When 2H-WSe<sub>2</sub> is calculated with rVV10 (remark: without LO-TO splitting), the ω<sub>max</sub>(Γ) is 290 cm⁻¹. Experiment gives it a highest zone-centre phonon of 310 cm⁻¹ (resonant Raman scattering).